DFT results

compound & space group & system & functional & cell volume per atom [Å3/atom] & measured \\
\hline
SrLaMgNbO6 & Pc, no. 7 & no spin & r²SCAN & 12.7 & - \\
RbTbSe2 & R-3m, no. 166 & - & r²SCAN+rVV10 & 30.3 & volume = 30.37 Å³/atom (153 K, diffraction) \\
Gd6FeSb2 & P-62m, no. 189 & - & r²SCAN & 28.1 & - \\
MgInGaTe4 & I-4, no. 82 & - & r²SCAN+rVV10 & 33.4 & - \\
Y2ThN & Immm & - & r²SCAN+rVV10 & 24.3 & - \\
chalcopyrite silver aluminium diselenide & - & - & r²SCAN & 24.6 & volume = 23.83 Å³/atom (diffraction) \\
Cu2SnS3 & Cc & - & B3LYP & 21.5 & volume = 20.06 Å³/atom (293 K, diffraction) \\
Rb2SiTe5 & I4/mcm, no. 140 & - & r²SCAN & 37.2 & - \\